Calculated properties

We ran rigid-ion Morse (force field) on orthorhombic Sr2TiSnO6 (Pmm2) (remark: doubtful) and found that its mean atomic volume is 12.8 Å³ per atom. When TiNi2Zn (Pmmm) is calculated with optB88-vdW, the bulk modulus B is 175 GPa. We ran PBEsol on Pb2TiTaO6 (P4/mmm) (+1% uniaxial strain along [100], other dimensions held) and found that its average nearest-neighbour interatomic distance is 2.138 Å, its minimum first-shell coordination distance d_min of Pb is 2.692 Å and its longest Pb bond length in the first coordination shell is 2.972 Å. When trigonal SiGe (P-3m1) (-4.5% uniaxial strain along [0001], other dimensions held) is calculated with PBEsol (remark: without LO-TO splitting), the highest phonon wavenumber at q = 0 (without LO–TO splitting) is 509 cm⁻¹. As measured, Si0.5Ge0.5 (diamond-type random alloy, Fd-3m) has a highest zone-centre phonon of 490 cm⁻¹ (film, 300 K, Raman scattering).